Simulation summary

formula & symmetry & theory & cell volume per atom [Å3/atom] & observed \\
\hline
hexagonal Cr$_{2}$SiBi & P$\bar{6}$m2, no. 187 & r²SCAN+rVV10 & 19.0 & - \\
cubic ScF$_{3}$ & Pm$\bar{3}$m, no. 221 & r²SCAN & 16.4 & volume 16.15 Å³/atom (300 K, diffraction) \\
triclinic Al$_{6}$WO$_{12}$ & P$\bar{1}$, no. 2 & HSE & 9.1 & - \\
Ti2Co3IrIn2 & Pn-3m & GGA-PBEsol & 14.1 & - \\
triclinic Zr$_{2}$IrSn & P$\bar{1}$, no. 2 & r²SCAN & 21.0 & - \\
trigonal W$_{3}$As$_{4}$Se$_{12}$ & P31m, no. 157 & optB86b-vdW & 24.1 & - \\
BaGe2O4 & P-1 & r²SCAN & 16.8 & - \\
orthorhombic AgPdNbO$_{4}$ & Pca2$_{1}$, no. 29 & r²SCAN & 12.4 & - \\